Simulation summary

CoFeN$_{2}$ (P$\bar{4}$m2, no. 115), (001)-plane biaxial strain: +2.4%
functional: PET-OMat-S (machine-learned potential)
remark: without LO-TO splitting
ω$_{max}$(Γ): 601 cm⁻¹

manganese monotelluride (P6$_{3}$/mmc, no. 194), (0001)-plane biaxial strain: +1.2%
functional: TPSS
total magnetic moment per atom: 0.0 μB per atom

NaTaN$_{2}$ (R$\bar{3}$m, no. 166), (0001)-plane biaxial strain: +4.5%
functional: DFT (PBEsol)
E(ε) − E(0): 66.51 meV atom⁻¹
average of the two in-plane principal stresses (tension taken as positive): 18.65 GPa

Sr$_{2}$RuTiO$_{6}$ (P4/mmm, no. 123)
functional: DFT (PBE)
remark: doubtful
largest local magnetic moment (spin contribution): 0.483 μB

CaMgAgN (F-43m)
functional: PET-OMat-S (machine-learned potential)
remark: without LO-TO splitting
ω$_{max}$(Γ): 225 cm⁻¹

Co$_{4}$GeSi$_{3}$ (R3, no. 146), (10$\bar{1}$0)-plane biaxial strain: -1.2%
functional: MACE-MPA-0 (machine-learned potential)
V/N: 11 Å³/atom

ScGa$_{3}$O$_{6}$ (R3, no. 146), +2.25% [11$\bar{2}$0] uniaxial strain, lateral dimensions fixed
functional: GFN1-xTB (tight binding)
E(ε) − E(0): 3.445 meV atom⁻¹
σ (uniaxial, tension positive): 4.700 GPa

elemental selenium (P3$_{1}$21, no. 152)
functional: PBE+D3(BJ)
frequency of the lowest Γ-point optical mode (negative values denote imaginary frequencies): 127.0 cm⁻¹

SnWO$_{5}$ (I4mm, no. 107)
functional: DFT (PBE)
remark: doubtful
electron effective mass m*: 1.42 m₀

Hf$_{6}$ZrTaN$_{8}$ (Fmm2, no. 42), (100)-plane biaxial strain: +1%
functional: MACE-MPA-0 (machine-learned potential)
E(ε) − E(0): 3.887 meV atom⁻¹
average of the two in-plane principal stresses (tension taken as positive): 5.280 GPa

GeHf2O6 (C2), +2.4% biaxial strain in the (100) plane
functional: DFT (PBE)
V/N: 22 Å³/atom

Fe2P-type barium dichloride
functional: PBE+D3(BJ)
V/N: 29 Å³/atom
lab value: BaCl2 (Fm-3m): volume 32.95 Å³/atom (diffraction)